Simulation summary

Formula  Space group  System  Method  Remark  Result  experiment
NiPS3  C2/m  -  HSEsol  -  calculated largest gap near E_F 2.631 eV; calculated E_gap (HOMO-LUMO) 2.631 eV; highest spin magnetic moment among all atomic sites 1.534 μ_B  optical gap = 1.6 eV (monoclinic), ordered moment = 1.05 μB (for Ni, by neutron diffraction)
Cd2HgCl6 (cadmium mercury chloride)  -  two-dimensional crystal  HSE06@PBE  -  calculated largest gap near E_F 4.146 eV; calculated E_gap (HOMO-LUMO) 4.146 eV  -
hexagonal ordered InGa0.5Al0.5O3  P-6m2, #187  Mg_In, 25% Mg doping  PBE+D3(BJ)  -  calculated largest gap near E_F 1.683 eV; calculated E_gap (HOMO-LUMO) 0.000 eV  -
tetragonal AlAsS2Se2  P-4, #81  Sb_As, 1-in-4 replacement  HSE06@PBE  -  calculated largest gap near E_F 2.000 eV; calculated E_gap (HOMO-LUMO) 2.000 eV  -
indium monotelluride (InTe)  -  two-dimensional crystal  hybrid DFT (HSE06)  -  calculated largest gap near E_F 2.111 eV; calculated E_gap (HOMO-LUMO) 2.111 eV  -
GeSi3O8  C2  neutral Ge-on-Si antisite (site 1 of 2), 24-atom cell  PBE0@PBE  -  calculated largest gap near E_F 7.353 eV; calculated E_gap (HOMO-LUMO) 7.353 eV  -
alpha-gallium(III) oxide  R-3c, #167  N_O, 4.17% N doping  HSE06@PBE  doubtful  calculated largest gap near E_F 2.357 eV  undoped Ga2O3 (α, corundum, R-3c): band gap = 5.1 eV
Si3Se2O4  C2  B substituting for Si (4-fold site), 1 in 9  DFT-PBE  -  calculated largest gap near E_F 2.410 eV; calculated E_gap (HOMO-LUMO) 0.000 eV  -
rhombohedral ordered Mg0.5Zn0.5GeO3  R3, #146  neutral Ge_Zn, periodic cell with 40 atoms  DFT-PBEsol  -  calculated largest gap near E_F 1.734 eV; calculated E_gap (HOMO-LUMO) 1.641 eV  -
trigonal ordered SnS0.5Se1.5  P-3m1, #164  -  DFT (r2SCAN)  -  calculated largest gap near E_F 0.997 eV; calculated E_gap (HOMO-LUMO) 0.997 eV  -
GeSi5N8  I-4  S substituting for N (next to 1 Ge and 2 Si), 1 in 16  DFT (LDA)  -  calculated largest gap near E_F 1.472 eV; calculated E_gap (HOMO-LUMO) 0.000 eV  -
ReNCl4  I4  -  PBE0  doubtful  calculated largest gap near E_F 2.492 eV  -
trigonal ordered AlTe0.25Se0.25S0.5  P3m1, #156  -  DFT (LDA)  -  calculated largest gap near E_F 0.483 eV; calculated E_gap (HOMO-LUMO) 0.483 eV  -
trigonal magnesium orthosilicate (Mg2SiO4)  P-3m1, #164  N_O (site 2 of 2), 1-in-24 replacement  DFT (r2SCAN)  -  calculated largest gap near E_F 3.158 eV; calculated E_gap (HOMO-LUMO) 1.697 eV  undoped Mg2SiO4 (forsterite, olivine, Pnma): band gap = 8.8 eV (approximate)
tetragonal ordered In0.75Al0.25P  P-42m, #111  Zn_Al, -2.4% (001) epitaxial strain, dopant fraction 1/4  DFT (LDA)  -  calculated largest gap near E_F 1.258 eV; calculated E_gap (HOMO-LUMO) 0.000 eV  In0.75Al0.25P (alloy, P63mc): band gap = 2.05 eV (nanostructure, 300 K, cathodoluminescence)
monoclinic In2AlN3 (indium aluminum nitride)  Cm, #8  neutral V_N (site 4 of 6), periodic cell with 24 atoms  DFT-PBEsol  -  calculated largest gap near E_F 1.245 eV; calculated E_gap (HOMO-LUMO) 0.000 eV  -